ZrO$_{2}$ [P$\bar{4}$3m, no. 215] by HSE06 => calculated E$_{gap}$ 5.79 eV; vs experimental value: ZrO2 (P21/c): band gap = 5.3 eV
Cs$_{2}$PaF$_{7}$ [Pmmn, no. 59] by r2SCAN+rVV10 => crystallographic density D$_{x}$ 4.79 g/cm3, crystal binding energy relative to isolated atoms 5.22 eV/atom
ScTiBe$_{4}$ [P$\bar{3}$m1, no. 164] by r²SCAN => crystallographic density D$_{x}$ 2.97 g/cm3, E$_{hull}$ (compound itself excluded from the hull) 59 meV/atom, crystal binding energy relative to isolated atoms 4.13 eV/atom, D(E$_{F}$) 0.46 per eV per atom
Cs2C7N10 [P1] by r2SCAN+rVV10 => shear modulus 12 GPa, E-modulus 31 GPa
Rb2NbHO3 [No. 107] by r²SCAN => calculated E$_{gap}$ 1.93 eV
BaYCuTe$_{3}$ [Cmcm, no. 63] by r2SCAN+rVV10 => atomic volume 30.9 Å³ per atom; vs experimental value: volume = 30.44 Å³/atom (diffraction)
NaCuTe [P4/nmm, no. 129] by HSE06 with spin-orbit coupling => ΔE$_{g}$ (smallest vertical gap minus band gap, HSE06 with SOC) 0.00 eV, E$_{g}$(HSE06) − E$_{g}$(HSE06+SOC) 0.23 eV
MnPO$_{4}$ [P2$_{1}$/c, no. 14] by r2SCAN+U+rVV10 => atomic volume 11.1 Å³ per atom
BiPd$_{3}$O$_{4}$ [Pm$\bar{3}$n, no. 223] by r2SCAN+rVV10 => shear modulus 31 GPa, E-modulus 88 GPa
SrZnSb2 [P4/nmm] by r2SCAN+rVV10 => atomic volume 27.4 Å³ per atom; vs experimental value: SrZnSb2 (Pnma): volume = 28.08 Å³/atom (diffraction)
Mn$_{8}$Ni$_{3}$Zn$_{5}$ [Pm$\bar{3}$m, no. 221] by r²SCAN => net magnetization 2.01 Bohr magnetons per atom
Ca$_{7}$Mg [Fm$\bar{3}$m, no. 225] by r²SCAN => atomic volume 40.2 Å³ per atom
CoO$_{2}$H [Pa$\bar{3}$, no. 205] by r2SCAN+rVV10 => atomic volume 6.5 Å³ per atom; vs experimental value: CoO2H (P63/mmc): volume = 7.77 Å³/atom (diffraction)
LuCoGa$_{4}$Al [P4/mmm, no. 123] by r²SCAN => atomic volume 16.4 Å³ per atom
MoFeB [Pnma, no. 62], spin polarization neglected by PBE => calculated E$_{gap}$ 0.00 eV
ThUOs6B2 [Fm-3m] by r²SCAN => atomic volume 15.1 Å³ per atom